Calculated properties

With r2SCAN, we obtain for orthorhombic Mo3NbW2 (Cmm2, no. 35) (biaxial ε_∥ = -3%, (010) plane) a longest Mo bond length in the first coordination shell of 3.210 Å and a strain along the (010) plane normal of 2.644 %.
With PBE, we obtain for Mo3B (Cmcm) an E_form of -0.19 eV per atom.
Calculations on NiAs-type IrSn (P63/mmc) with PBE yield an E_form of -0.22 eV per atom.
Calculations on monoclinic Nb2O10TaV (Cm, no. 8) (under 5 GPa pressure) with PBEsol yield a cell volume per atom of 12.5 Å³/atom.
Calculations on orthorhombic O6Sr2TiZr (Pmm2, no. 25) with MACE-MPA-0 (machine-learned potential) yield a cell volume per atom of 13.8 Å³/atom.
Calculations on a free-standing 2D crystal of ordered InSe0.5S0.5 with LDA yield an E_form of -0.50 eV per atom.
With PBE, we obtain for orthorhombic AlInOs2Sc4 (Pmmm, no. 47) a cell volume per atom of 18.9 Å³/atom.
With PBE, we obtain for cubic scandium(III) nitride a cell volume per atom of 11.5 Å³/atom. Experimentally, it has a volume of 11.46 Å³/atom (diffraction).
With PBE, we obtain for orthorhombic Si5Sn2 (Imma, no. 74) a cell volume per atom of 23.6 Å³/atom.
With LDA, we obtain for C49-titanium disilicide (strained +1.5% in shear between [100] and [010]) a theoretical energy gap of 0.00 eV. Measurements on unstrained TiSi2 (C49, Cmcm) find a band gap of 0 eV (metallic, no gap).
With SevenNet-0 (machine-learned potential), we obtain for MnFePd (P3m1) (remark: without LO-TO splitting) a highest Γ-point phonon frequency of 309 cm^-1.
With PBE, we obtain for brookite TiO2 (Pbca) (-4.5% biaxial strain in the (001) plane) a longest Ti bond length in the first coordination shell of 2.086 Å and a strain along the (001) plane normal of 4.593 %.
With LDA, we obtain for monoclinic AlN4Sc2Y (Cm, no. 8) ((100)-plane biaxial strain: +1.5%, cell clamped out of plane) a reciprocal of the direction-averaged inverse hole effective mass of 0.449 m0.
Calculations on PbO (Pmn21) (-0.8% biaxial strain in the (010) plane) with LDA (remark: doubtful) yield a strain energy per atom of 1.201 meV atom⁻¹ and a ⟨σ_∥⟩ (tension positive) of -1.373 GPa.
With PBEsol, we obtain for Sc3YIn2Ga3As9 (P31m) an E_form of -0.54 eV per atom.
With PBEsol, we obtain for monoclinic Cu6S5Se (Cm, no. 8) (biaxial ε_∥ = -2.4%, (010) plane) a density of states N(E) averaged over approximately E_F ± 0.4 eV of 0.369 states/eV per atom and a strain energy per atom of 9.600 meV atom⁻¹.
Calculations on elemental silicon-XII (biaxial ε_∥ = -2%, (0001) plane) with SCC-DFTB (tight binding) (remark: without LO-TO splitting) yield a highest Γ-point phonon frequency of 500 cm^-1. When unstrained Si (diamond, Fd-3m) is measured, the highest zone-centre phonon is 519.5 cm⁻¹ (Raman).
Calculations on niobium tin carbide MAX phase with PBE yield an E_form of -0.50 eV per atom.
Calculations on orthorhombic CoFe2Pt (Pmmm, no. 47) with PET-OMat-S (machine-learned potential) (remark: without LO-TO splitting) yield a highest Γ-point phonon frequency of 231 cm^-1.
With r2SCAN, we obtain for hexagonal caesium magnesium chloride a theoretical energy gap of 5.90 eV. As measured, CsMgCl3 (P63/mmc) has a band gap of 8.5 eV.
With HSE06@PBE, we obtain for cubic ordered Sn0.25Si0.75C (P-43m, no. 215) (+1.6% [111] uniaxial strain) a theoretical energy gap of 2.40 eV.
With PBE, we obtain for orthorhombic GeTiZr (Cmcm, no. 63) a cell volume per atom of 18.5 Å³/atom.
With PBE, we obtain for orthorhombic BiCl2N2Sb (Cmmm, no. 65) (under 3 GPa pressure) a cell volume per atom of 19.4 Å³/atom.
With HSE06@PBE, we obtain for hexagonal trilithium phosphide (P6/mmm, no. 191) a theoretical energy gap of 1.60 eV.